DFT results

Compound  Space group  Case  Method  Result  measured
CuNaSi  P6₃/mmc  -  PET-MAD-S 1.6 (machine-learned potential)  elastic constant C44 16.95 GPa; Poisson's ratio (Hill average) 0.333; longitudinal speed of sound in a polycrystal 4.646 km/s; transverse speed of sound in a polycrystal 2.327 km/s; elastic Debye temperature 284.1 K  -
4H-Ge  P6₃/mmc  -  PET-OMAD-S (machine-learned potential)  elastic constant C44 36.48 GPa; Poisson's ratio (Hill average) 0.232; Vickers hardness (empirical estimate) 6.141 GPa; longitudinal speed of sound in a polycrystal 4.693 km/s; transverse speed of sound in a polycrystal 2.772 km/s; elastic Debye temperature 322.5 K  Ge (Fd-3m): Poisson's ratio = 0.26 (296 K), microindentation hardness = 7.644 GPa, longitudinal speed of sound = 5.18 km/s (293 K); Ge (cubic, Fd-3m): transverse speed of sound = 3.2 km/s; Ge (diamond type, Fd-3m): Debye temperature = 360 K
CuInTe2  I-42d  -  DFT (PBEsol)  elastic constant C44 28.35 GPa; Poisson's ratio (Hill average) 0.322; longitudinal speed of sound in a polycrystal 3.606 km/s; transverse speed of sound in a polycrystal 1.846 km/s; elastic Debye temperature 199.0 K  Poisson's ratio = 0.313, longitudinal speed of sound = 3.516 km/s (polycrystal, 295 K, ultrasonic pulse-echo), transverse speed of sound = 1.85 km/s (at room temperature, by ultrasonic pulse-echo, on a polycrystal), Debye temperature = 195 K (chalcopyrite)
HgBeS₂  R3m  -  PET-OMat-S (machine-learned potential)  elastic constant C44 30.13 GPa; Poisson's ratio (Hill average) 0.306; longitudinal speed of sound in a polycrystal 4.203 km/s; transverse speed of sound in a polycrystal 2.223 km/s; elastic Debye temperature 272.3 K  -
Li2AuSn  F-43m  -  DFT (PBEsol)  elastic constant C44 53.35 GPa; Poisson's ratio (Hill average) 0.310  -
Al₂InN₃  P3m1  -  PET-OMAD-S (machine-learned potential)  elastic constant C44 69.93 GPa; Poisson's ratio (Hill average) 0.289; Vickers hardness (empirical estimate) 12.55 GPa; longitudinal speed of sound in a polycrystal 7.621 km/s; transverse speed of sound in a polycrystal 4.149 km/s; elastic Debye temperature 600.5 K  -
NaCl-type CaSe  -  at p = 3 GPa  DFT (PBEsol)  elastic constant C44 27.69 GPa; Poisson's ratio (Hill average) 0.243; longitudinal speed of sound in a polycrystal 5.284 km/s; transverse speed of sound in a polycrystal 3.077 km/s; elastic Debye temperature 352.8 K  -
MoTaN  P4/nmm  -  PET-OMAD-S (machine-learned potential)  elastic constant C44 143.1 GPa; Poisson's ratio (Hill average) 0.278; longitudinal speed of sound in a polycrystal 6.261 km/s; transverse speed of sound in a polycrystal 3.472 km/s; elastic Debye temperature 501.2 K  -
rutile GeO₂  -  -  DFT (PBEsol)  elastic constant C44 142.0 GPa; Poisson's ratio (Hill average) 0.258; longitudinal speed of sound in a polycrystal 8.134 km/s; transverse speed of sound in a polycrystal 4.646 km/s; elastic Debye temperature 727.7 K  C44 = 161.5 GPa (single crystal, ultrasonics), Poisson's ratio = 0.26 (tetragonal), longitudinal speed of sound = 8.56 km/s (rutile, 298 K), transverse speed of sound = 4.9 km/s (rutile, 298 K), Debye temperature = 773.3 K (rutile, 293 K, from elastic constants, Hill average of single-crystal elastic constants, ultrasonic pulse)
HgCd₂S₂Se  I-4m2  -  Stillinger-Weber (force field)  elastic constant C44 36.84 GPa; Poisson's ratio (Hill average) 0.276; longitudinal speed of sound in a polycrystal 4.117 km/s; transverse speed of sound in a polycrystal 2.289 km/s; elastic Debye temperature 256.7 K  -
InCuAg₂  P-6m2  -  PET-OMAD-S (machine-learned potential)  elastic constant C44 41.49 GPa; Poisson's ratio (Hill average) 0.348; longitudinal speed of sound in a polycrystal 3.776 km/s; transverse speed of sound in a polycrystal 1.825 km/s; elastic Debye temperature 237.6 K  -
B2 NiAl  Pm-3m  -  DFT (PBEsol)  elastic constant C44 129.0 GPa; Poisson's ratio (Hill average) 0.304; longitudinal speed of sound in a polycrystal 6.767 km/s; transverse speed of sound in a polycrystal 3.588 km/s; elastic Debye temperature 525.5 K  C44 = 112.1 GPa (single crystal), Poisson's ratio = 0.313 (polycrystal, 295 K)
wurtzite ZnO  -  at p = 8 GPa  PET-OMAD-S (machine-learned potential)  elastic constant C44 27.68 GPa; Poisson's ratio (Hill average) 0.416; longitudinal speed of sound in a polycrystal 6.080 km/s; transverse speed of sound in a polycrystal 2.304 km/s; elastic Debye temperature 347.5 K  ZnO (P63mc): C44 = 42.5 GPa (at room temperature, on a single crystal); ZnO (P63mc) at ambient pressure: longitudinal speed of sound = 6.4 km/s (300 K), Debye temperature = 419 K (298 K, from elastic constants, sound velocities); ZnO (wurtzite, P63mc) at ambient pressure: Poisson's ratio = 0.35 (single crystal, average computed from measured stiffnesses), transverse speed of sound = 2945 m/s
rocksalt CsH  Fm-3m  -  DFT (PBEsol)  elastic constant C44 5.41 GPa; Poisson's ratio (Hill average) 0.205; longitudinal speed of sound in a polycrystal 2.366 km/s; transverse speed of sound in a polycrystal 1.442 km/s; elastic Debye temperature 151.5 K  -
NbMoAlC  P-6m2  -  SevenNet-0 (machine-learned potential)  elastic constant C44 48.12 GPa; Poisson's ratio (Hill average) 0.358; longitudinal speed of sound in a polycrystal 5.856 km/s; transverse speed of sound in a polycrystal 2.752 km/s; elastic Debye temperature 380.6 K  -
BiSr₂  I4/mmm  -  PET-OMAD-S (machine-learned potential)  elastic constant C44 17.85 GPa; Poisson's ratio (Hill average) 0.193; longitudinal speed of sound in a polycrystal 3.054 km/s; transverse speed of sound in a polycrystal 1.883 km/s; elastic Debye temperature 184.2 K  -